First-principles data

* AgIn2SbTe2 (#119): HSE06+D3 formation energy -0.2 eV per atom
* K2ZnTe2 (Ibam): HSE06 hybrid DFT formation energy -1.0 eV per atom
* V2PtC (#194): r2SCAN meta-GGA formation energy -0.6 eV per atom
* pyrochlore Lu2V2O7: r2SCAN+U formation energy -3.2 eV per atom
* CuGa3As2Te2 (#115): r2SCAN meta-GGA formation energy -0.4 eV per atom
* SrGe2 (#164): r2SCAN meta-GGA formation energy -0.6 eV per atom
* Ti2Cd (#139): r2SCAN meta-GGA formation energy -0.1 eV per atom
* Rh2Ge (#62): r2SCAN meta-GGA formation energy -0.5 eV per atom
* NaTa2N3 (#164): r2SCAN meta-GGA formation energy -1.1 eV per atom
* CuF (#225), no spin: PBE0 formation energy -1.0 eV per atom
* Ag3MgF6 (#14): HSE06 hybrid DFT formation energy -1.9 eV per atom
* Ga2GeTe (#122): HSEsol formation energy -0.2 eV per atom
* CaNi10P6 (#62): r2SCAN meta-GGA formation energy -0.6 eV per atom
* Sc2Si (#140): r2SCAN meta-GGA formation energy -0.6 eV per atom
* BaCu2Se2 (I4/mmm): r2SCAN meta-GGA formation energy -1.0 eV per atom
* Cu8CoAl15O32 (#12): r2SCAN+U formation energy -2.5 eV per atom
* Ca7ZnTi8Te8O48 (#149): r2SCANh formation energy -2.4 eV per atom
* PtGa15Ge4Sb8Te4 (Cm): r2SCAN+rVV10 formation energy -0.2 eV per atom
* ZnCr2O4 (Fd-3m): r2SCAN+U formation energy -2.3 eV per atom; vs expt.: formation enthalpy -1539 kJ/mol (third-law analysis of published high-temperature equilibria)
* Sm3Pd2Ge3 (#63): r2SCAN meta-GGA formation energy -1.0 eV per atom
* BaGe4O9 (#150): HSE06 hybrid DFT formation energy -2.0 eV per atom
* PmNiSi3 (#107): r2SCAN meta-GGA formation energy -0.6 eV per atom
* PdAu2 (#12): r2SCAN+rVV10 formation energy -0.1 eV per atom
* Fe5Si3O12 (Cc): r2SCAN meta-GGA formation energy -2.1 eV per atom
* Ti3InO (#63): r2SCAN meta-GGA formation energy -1.3 eV per atom
* Ba2PdH4 (#62): r2SCAN+rVV10 formation energy -0.6 eV per atom
* Co3Pd7 (C2/m): r2SCAN meta-GGA formation energy 0.0 eV per atom
* Y2PS (#166): r2SCAN+rVV10 formation energy -2.2 eV per atom
* YRuGa3 (Pm-3m): r2SCAN meta-GGA formation energy -0.6 eV per atom
* SmMnSi2 (#63): r2SCAN meta-GGA formation energy -0.7 eV per atom
* SmCo9Si2 (#141): r2SCAN meta-GGA formation energy -0.2 eV per atom
* Ca5Y3Mn3Ti5O24 (P1): r2SCAN+U formation energy -3.3 eV per atom